Simulation summary

- Ba5Ga5Sn (space group P-6m2, hexagonal), under biaxial strain of +3.6% in the (0001) plane: LDA average volume per atom 29.8 Å³ per atom
- AlBa2BrO3 (space group P4/nmm, tetragonal): MACE-MPA-0 (machine-learned potential) average volume per atom 20.1 Å³ per atom
- Pd6NiAl (space group P4/mmm): PBEsol average volume per atom 13.9 Å³ per atom
- NaBaTeF (space group P4/nmm): PET-MAD-S 1.6+D3(BJ) (machine-learned potential) average volume per atom 26.9 Å³ per atom
- AsBiCs3K2Rb (space group P3m1, trigonal): r2SCAN average volume per atom 48.2 Å³ per atom
- Sc5RhZn4 (space group P4/mmm): r2SCAN average volume per atom 18.1 Å³ per atom
- LTO La2NiO4, at a pressure of 10 GPa: MACE-MPA-0 (machine-learned potential) average volume per atom 12.9 Å³ per atom; vs observed: La2NiO4 (Cmce) at ambient pressure: volume = 13.44 Å³/atom (diffraction)
- bismuth tantalate (space group Cmc2_1, orthorhombic): PBEsol average volume per atom 13.8 Å³ per atom; vs observed: BiTaO4 (Pnna): volume = 13.72 Å³/atom (diffraction)